{"compound": "PdCo", "space_group": "P-3m1, #164", "method": "EAM (force field)", "average volume per atom [Å3/atom]": 13.2}
{"compound": "PdPtCo₂", "space_group": "Pmmm, #47", "method": "PET-OMat-S (machine-learned potential)", "average volume per atom [Å3/atom]": 13.4}
{"compound": "NbAlPb₂O₆", "space_group": "Pmm2, #25", "system": "-0.75% (001) biaxial strain", "method": "PET-MAD-S 1.6 (machine-learned potential)", "average volume per atom [Å3/atom]": 12.2}
{"compound": "ordered Ta₀.₅Nb₀.₅MoAl₆", "space_group": "Pmmm, #47", "system": "-1.5% (001) biaxial strain", "method": "r2SCAN meta-GGA", "average volume per atom [Å3/atom]": 14.9}
{"compound": "ordered NaAgSe₀.₅Te₀.₅", "space_group": "P4mm, #99", "method": "PBE+D3", "average volume per atom [Å3/atom]": 23.4}
{"compound": "WNbC", "space_group": "P3m1, #156", "system": "-1% strain applied along the [11-20] axis", "method": "PET-OMAD-S (machine-learned potential)", "average volume per atom [Å3/atom]": 12.9}
{"compound": "Nb₂TaHfN₄", "space_group": "P2/m, #10", "method": "DFT-LDA", "average volume per atom [Å3/atom]": 10.5}
{"compound": "CoPtB₂", "space_group": "I-4m2, #119", "system": "+0.5% (001) biaxial strain", "method": "DFT (PBE)", "average volume per atom [Å3/atom]": 9.4}
{"compound": "Li4H4SeSO10", "space_group": "P1", "system": "-1% uniaxial strain along [100]", "method": "DFT (PBEsol)", "average volume per atom [Å3/atom]": 10.6}
{"compound": "CuTh₂", "space_group": "I4/mcm, #140", "method": "r2SCAN meta-GGA", "average volume per atom [Å3/atom]": 25.5, "experimental value": "volume = 26.00 Å³/atom (diffraction)"}
{"compound": "ReW", "space_group": "Pm-3m, #221", "system": "at a pressure of 16 GPa", "method": "DFT (PBE)", "average volume per atom [Å3/atom]": 14.9}
{"compound": "ordered Ta₀.₅Nb₀.₅N", "space_group": "Pmm2, #25", "method": "RPBE", "average volume per atom [Å3/atom]": 11.2}